Calculated properties

With r2SCAN, we obtain for CuTe2 (Pa-3) a density of 7.24 g/cm³, an energy above competing phases of 48 meV/atom, a cohesive energy of 2.82 eV/atom and a states at Fermi level of 0.60 per eV per atom.
With HSE06, we obtain for Al2V3Mo7O18 (P1) a volume of 10.4 Å³ per atom.
Calculations on MnZn₂As₂ (I4̄2m) with r2SCAN+rVV10 yield a density of 5.56 g/cm³, an energy above competing phases of 42 meV/atom, a cohesive energy of 2.83 eV/atom and a states at Fermi level of 0.00 per eV per atom.
With r2SCAN, we obtain for EuGa₂H₈ (I4̄) a net magnetic moment of 0.64 μB per atom.
In experiments on CsCu3O2 (P-3m1), the volume is 21.65 Å³/atom (diffraction). With r2SCAN, we obtain for CsCu₃O₂ (C2/c) a volume of 21.7 Å³ per atom.
Calculations on Ag₄AuSbTe₄ (Cc) with r2SCAN+rVV10 yield a net magnetic moment of 0.00 μB per atom.
Calculations on Li2PdF5 (Cc) with r2SCAN yield a density of 3.35 g/cm³ and a cohesive energy of 3.75 eV/atom.
Calculations on UNiSi₃ (Cmmm) (no spin) with r2SCAN yield a volume of 15.8 Å³ per atom.
Calculations on Tl₂PtF₆ (Fm3̄m) with r2SCAN yield a density of 7.57 g/cm³, an energy above competing phases of 12 meV/atom and a cohesive energy of 3.53 eV/atom.
With r2SCAN+rVV10, we obtain for CsNaNi₂F₆ (Amm2) a largest atomic moment of 1.67 μB, a magnetisation of 0.00 T and a lead of parallel spins over the best other order of -106 meV per magnetic atom.
Calculations on Pt₂AuGa₄Al₂ (P3̄m1) with r2SCAN yield a theoretical band gap of 0.00 eV.
Calculations on La3NI3 (P-31m) with r2SCAN+rVV10 yield a formation energy of -1.47 eV per atom.